Simulation summary

## TlSbTeO6 (P312), (11-20) surface, 7.9 Å thick
r2SCAN meta-GGA results
mean NN distance: 1.973 Å
slab thickness d between the centres of the outermost atoms: 8.059 Å
smallest interatomic separation: 1.793 Å

## BaZnSn (P63/mmc), (11-20) surface, 7.0 Å thick
r2SCAN meta-GGA results
electronic DOS in a window of about ±0.2 eV centered on the Fermi energy: 0.494 states/eV per atom

## AuCu2Mg (F222)
r2SCAN meta-GGA results
Debye temperature (elastic): 264.2 K

## TiNbCo4Al2 (P-4m2), Zr substitutional on Nb, on 1 of 4 sublattice sites
r2SCAN+rVV10 results
electronic DOS in a window of about ±0.4 eV centered on the Fermi energy: 0.737 states/eV per atom

## LiZnCl3 (C2/m), freestanding sheet, 2 layers thick
rVV10 results
electron affinity (EA): 3.74 eV

## Hg3Zn2SeTe4 (Imm2), (010) surface, 4.4 Å thick
DFT-LDA results
theoretical minimum direct band gap: 1.226 eV

## FePdP (P4/nmm), (100) surface, 10.8 Å thick
SevenNet-l3i5 (machine-learned potential) results
E_surf: 1.53 J/m2

## Ti4C2AsSe (P-6m2)
WC results
electronic DOS in a window of about ±0.4 eV centered on the Fermi energy: 0.481 states/eV per atom

## PtAu (P63/mmc), (10-10) surface, 7.3 Å thick
DFT (PBEsol) results
remark: doubtful
electronic DOS in a window of about ±0.4 eV centered on the Fermi energy: 0.847 states/eV per atom

## Fe4Co3Pd (I4/mmm), (100) surface, 5.8 Å film
HSE06 hybrid DFT results
magnetic moment per atom: 2.33 μB per atom

## full-Heusler NbNi2Sn
r2SCAN meta-GGA results
formation enthalpy: -0.20 eV atom⁻¹

## Li3Ba2TaN4 (C2/c)
HSE06 hybrid DFT results
unit-cell parameter a: 11.22 Å
b-axis lattice constant: 5.643 Å
cell length c: 11.03 Å
volumetric mass density: 5.782 g/cm3
mean NN distance: 2.146 Å
conventional unit cell angle β: 118.9 deg
lab value: a = 11.294, b = 5.678, c = 11.35 Å (single crystal, 298 K, single-crystal X-ray diffraction, on the paper's own axes)

## Ti3Ni (P63/mmc)
RPA@PBEsol results
remark: doubtful: it includes the strain energy of another functional's geometry
mixing enthalpy (reference states: Ti and Ni, both in space group P63/mmc): -71.02 meV per atom

## Zn5S2SeTe2 (R3m)
HSE06 hybrid DFT results
theoretical widest gap in the density of states around EF: 1.343 eV
theoretical occupied-unoccupied gap: 1.343 eV

## RhCu5 (R32), (10-10) surface, 3.8 Å thick
HSE06 hybrid DFT results
electronic DOS in a window of about ±0.2 eV centered on the Fermi energy: 0.345 states/eV per atom

## HfNi2Te3 (C2/m), (110) surface, 11.2 Å thick
optPBE-vdW results
electronic DOS in a window of about ±0.2 eV centered on the Fermi energy: 0.642 states/eV per atom